DFT results

Formula & Symmetry & Case & experimental value & Theory & Remark & Result \\
\hline
Mo$_{6}$TaW$_{5}$ & Immm, no. 71 & neutral W vacancy defect (Vac$_\text{W}$) (site 1 of 3), 24-atom cell & - & OFR2 & - & density of states N(E) averaged over approximately E$_{F}$ ± 0.4 eV 0.621 states/eV per atom \\
CuInSn & P4/nmm, no. 129 & neutral Cu on the Sn site (Cu$_\text{Sn}$), 24-atom cell & - & DFT (PBEsol) & - & density of states N(E) averaged over approximately E$_{F}$ ± 0.4 eV 0.381 states/eV per atom \\
InAl4AsSb4 & R3m & Mg substituting for In, 1 in 4 & - & HSE06 hybrid DFT & doubtful & calculated widest gap in the density of states around E$_{F}$ 0.424 eV; net spin magnetic moment per cell 0.000 Bohr magnetons; highest spin magnetic moment among all atomic sites 0.000 Bohr magnetons \\
Cr2Al & P-3m1 & - & Cr2Al (C11, I4/mmm): formation enthalpy = -32.7 kJ/mol, or -0.113 eV/atom & MACE-MPA-0 (machine-learned potential) & - & formation enthalpy -0.05 eV per atom \\
Y16Sc3Al5O36 & P1 & - & - & r2SCAN meta-GGA & - & electron effective mass 0.61 m₀ \\
(010)-oriented GeN$_{2}$OSi surface & Cc, no. 9 & 11.3 Å film & - & r2SCAN meta-GGA & - & valence band maximum below the vacuum level 6.83 eV \\
Sc2MnS4 & C2/m & - & Sc2MnS4 (cubic spinel, Fd-3m): ordered moment = 5.27 μB (single crystal, for Mn, 1.38 K, single-crystal neutron diffraction refinement) & DFT-LDA & - & highest spin magnetic moment among all atomic sites 4.532 Bohr magnetons \\
In$_{2}$P$_{2}$Ra & P6$_{3}$/mmc, no. 194 & neutral interstitial In (In$_\text{i}$), 30-atom cell & - & r2SCAN meta-GGA & - & maximum change in position of a host atom 0.200 angstrom \\
(100)-oriented B$_{2}$CNi$_{2}$Y surface & I4/mmm, no. 139 & 3.5 Å film & - & r2SCAN meta-GGA & - & mean nearest-neighbour distance 1.798 angstrom; film thickness t from the outermost nuclear positions 1.870 angstrom; shortest interatomic distance 1.467 angstrom \\
Ge$_{2}$NiPtTi$_{2}$ & Pm, no. 6 & neutral Ge vacancy defect (Vac$_\text{Ge}$) (site 4 of 8), 48-atom cell, from the pure elements & - & r2SCAN meta-GGA & - & formation energy 4.03 eV \\
L21 Fe$_{2}$SnTi & - & - & volume = 14.01 Å³/atom (diffraction) & mBEEF & - & volume 13.3 A^3/atom \\
Hf3CN2 & P-1 & - & - & DFT (PBEsol) & - & density of states N(E) averaged over approximately E$_{F}$ ± 0.4 eV 0.259 states/eV per atom \\
(10-10)-oriented C14 Laves phase EuMg$_{2}$ surface & - & 16.2 Å film & - & HSE06 hybrid DFT & - & calculated band-gap energy 0.00 eV \\
Co3Ni8 & C2/m & - & - & EAM (force field) & - & VRH shear modulus G 91.13 GPa; E$_{Hill}$ 235.8 GPa; isotropic Poisson ratio (VRH) 0.293; v$_{L}$ (polycrystal) 6.083 km s⁻¹; shear sound speed (polycrystalline) 3.288 km s⁻¹; θ$_{D}$^el 483.0 K \\
PtRh$_{2}$ & I4/mmm, no. 139 & - & - & MACE-MPA-0 (machine-learned potential) & - & VRH shear modulus G 117.5 GPa; E$_{Hill}$ 308.0 GPa; second-order elastic constant C$_{11}$ 449.3 GPa; second-order elastic constant C$_{12}$ 151.6 GPa; second-order elastic constant C$_{13}$ 216.6 GPa; second-order elastic constant C$_{33}$ 377.6 GPa \\
ClO$_{2}$SbSr & P2$_{1}$/m, no. 11 & - & - & BEEF-vdW & doubtful: it includes the strain energy of another functional's geometry & formation enthalpy -2.20 eV per atom \\
1T-PtTe$_{2}$ & - & - & - & r2SCAN+D3(BJ)+SOC & - & density of states N(E) averaged over approximately E$_{F}$ ± 0.4 eV 0.368 states/eV per atom \\
(001)-oriented Ag$_{5}$Au$_{6}$Ge surface & Immm, no. 71 & 18.3 Å film & - & r2SCAN+SOC & - & density of states N(E) averaged over approximately E$_{F}$ ± 0.2 eV 0.295 states/eV per atom \\
Sr2AuN & R3m & (11-20) surface, 7.6 Å film & - & optB88-vdW & - & valence band maximum below the vacuum level 1.34 eV \\
PtSe$_{2}$TaTe$_{2}$ & Pm, no. 6 & - & - & r2SCAN+D3(BJ) & - & unit cell dimension a 6.247 angstrom; lattice parameter b 3.685 angstrom; c-axis length 6.440 angstrom; crystal density 8.840 g cm⁻³; mean nearest-neighbour distance 2.584 angstrom; β angle of the conventional unit cell 91.03 ° \\
(10-10)-oriented Al$_{2}$GaP$_{3}$ surface & P31m, no. 157 & 17.3 Å film & - & r2SCAN meta-GGA & - & valence band maximum below the vacuum level 5.78 eV \\
SSb$_{2}$Y$_{3}$ & P-3m1, no. 164 & Sn dopant on a Sb site (Sn$_\text{Sb}$), 1 in 8 & - & r2SCAN meta-GGA & - & density of states N(E) averaged over approximately E$_{F}$ ± 0.4 eV 0.263 states/eV per atom \\
V8Au2AlSiB4 & Imm2 & - & - & vdW-DF3-opt1 & - & density of states N(E) averaged over approximately E$_{F}$ ± 0.4 eV 0.559 states/eV per atom \\
(10-10)-oriented Au$_{3}$Ga$_{2}$Pd$_{3}$ surface & P-62m, no. 189 & 18.3 Å film & - & HSE06 hybrid DFT & - & E$_{vac}$ − E$_{F}$ 4.77 eV \\